{"compound": "Au₂CdPbS₂Se₂", "space_group": "Fmm2, #42", "system": "at the lattice parameters of Ag₂CdPbS₂Se₂", "method": "AM05", "density of states within about 0.2 eV of the Fermi level [states/eV per atom]": 0.466}
{"compound": "InGa2Zn", "space_group": "R-3m", "method": "DFT (r2SCAN)", "volume [Å³ per atom]": 20}
{"compound": "SrP3", "space_group": "C2/m", "method": "hybrid DFT (HSE06)", "formation energy [eV per atom]": -0.7}
{"compound": "AlGaN₃Sc", "space_group": "Imm2, #44", "method": "DFT-PBEsol", "lowest optical phonon at the zone centre (negative if imaginary) [cm⁻¹]": 161.6, "mean electronic relative permittivity": 7.916, "mean lattice thermal conductivity at 300 K [W/(m K)]": 7.940, "mean lattice thermal conductivity at 300 K with a single isotope of each element [W/(m K)]": 7.955, "long-wavelength refractive index (mean over directions)": 2.813}
{"compound": "CGe₄Si₅", "space_group": "R3m, #160", "system": "uniaxially strained by -1% along [0001]", "method": "DFT (r2SCAN)", "density of states within about 0.2 eV of the Fermi level [states/eV per atom]": 0.050, "energy relative to the unstrained cell [meV/atom]": 1.273, "uniaxial stress, positive in tension [GPa]": -2.132}
{"compound": "Al₂BN₃", "space_group": "Cmc2₁, #36", "method": "DFT (r2SCAN)", "density [g/cm³]": 3.391, "mean distance to the nearest neighbour [Å]": 1.694, "lattice constant a [Å]": 8.843, "lattice constant b [Å]": 5.084, "lattice constant c [Å]": 4.653, "mean distance from the B site to its 4 nearest neighbours [Å]": 1.612}
{"compound": "Ir₂SrZn", "space_group": "R3̄m, #166", "method": "DFT-PBEsol", "remark": "without LO-TO splitting", "highest zone-center phonon [cm⁻¹]": 255}
{"compound": "AlCrNiTi", "space_group": "F4̄3m, #216", "system": "+2.4% strain along [001], no Poisson relaxation", "method": "hybrid DFT (HSE06)", "remark": "doubtful: the gap is so narrow that the bands may be crossed or inverted", "calculated band gap [eV]": 0.1}
{"compound": "AlInScZr", "space_group": "I4/mmm, #139", "method": "MS-B86bl", "volume [Å³ per atom]": 21}
{"compound": "Al₃As₈Ca₆Ga", "space_group": "P1, #1", "method": "DFT (LDA)", "formation energy [eV per atom]": -1.0}
{"compound": "CsHSn", "space_group": "Ama2, #40", "method": "hybrid DFT (HSE06)", "lowest optical phonon at the zone centre (negative if imaginary) [cm⁻¹]": 32.03}
{"compound": "Ga4BAs5", "space_group": "R3m", "system": "-1% uniaxial strain along [11-20]", "method": "GFN1-xTB (tight binding)", "energy relative to the unstrained cell [meV/atom]": 0.552, "uniaxial stress, positive in tension [GPa]": -0.829}
{"compound": "AlCdSbSe", "space_group": "R3m, #160", "system": "-2% equibiaxial strain in (0001)", "method": "MACE-MPA-0+D3(BJ) (machine-learned potential)", "volume [Å³ per atom]": 28}
{"compound": "AlAsSeZn", "space_group": "R3m, #160", "system": "-1.5% biaxial (0001) strain at constant perpendicular cell length", "method": "GW (G₀W₀@r²SCAN)", "calculated band gap [eV]": 2.8}
{"compound": "Ca2AgY", "space_group": "P4mm", "method": "DFT-PBEsol", "remark": "doubtful", "resistivity times mean free path, ρλ (along c) [10⁻¹⁶ Ω m²]": 17.12}
{"compound": "CaAlSiN₃ (CASN)", "space_group": "P2₁, #4", "method": "DFT-PBEsol", "formation energy [eV per atom]": -1.4}
{"compound": "Ag₃AsS₄ (silver thioarsenate)", "space_group": "I4̄2m, #121", "method": "BEEF-vdW", "volume [Å³ per atom]": 24, "measured": "Ag3AsS4 (Pmn21): volume = 22.33 Å³/atom (diffraction)"}
{"compound": "Be5NbO6", "space_group": "C2/m", "method": "SevenNet-l3i5 (machine-learned potential)", "formation energy [eV per atom]": -1.8}
{"compound": "PRuSe", "space_group": "P2₁/c, #14", "system": "+1.5% equibiaxial strain in (001)", "method": "PET-OMat-S (machine-learned potential)", "remark": "without LO-TO splitting", "highest zone-center phonon [cm⁻¹]": 356}
{"compound": "Ge₇Si₄Sn", "space_group": "P1, #1", "system": "-1.6% equibiaxial strain in (001)", "method": "DFT (r2SCAN)", "remark": "without LO-TO splitting", "highest zone-center phonon [cm⁻¹]": 481}
{"compound": "Ba3Eu3Ca2Mg4", "space_group": "I4/mmm", "method": "DFT-PBEsol", "remark": "not the ground state", "density of states within about 0.4 eV of the Fermi level [states/eV per atom]": 2.254, "spin polarisation near the Fermi level [%]": 53.93, "shear modulus (Hill average) [GPa]": 9.91, "Young's modulus (Hill average) [GPa]": 24.84, "highest zone-centre vibration of the computed cell [cm⁻¹]": 170.1, "largest spin moment on one atom [μB]": 6.995}
{"compound": "V2BC", "space_group": "Amm2", "system": "on the lattice of Ti2BC", "method": "DFT (r2SCAN)", "mean distance to the nearest neighbour [Å]": 2.014, "mean distance from the V site to its 7 nearest neighbours [Å]": 2.332}
{"compound": "NaLaS₂ (sodium lanthanum sulfide)", "space_group": "R3̄m, #166", "method": "DFT (r2SCAN)", "calculated band gap [eV]": 2.9}
{"compound": "YGaOSe2", "space_group": "P4/nmm", "method": "hybrid DFT (HSE06)", "density [g/cm³]": 5.688, "mean distance to the nearest neighbour [Å]": 2.319, "lattice constant a [Å]": 3.903, "lattice constant c [Å]": 12.75, "mean distance from the Ga site to its 6 nearest neighbours [Å]": 2.644}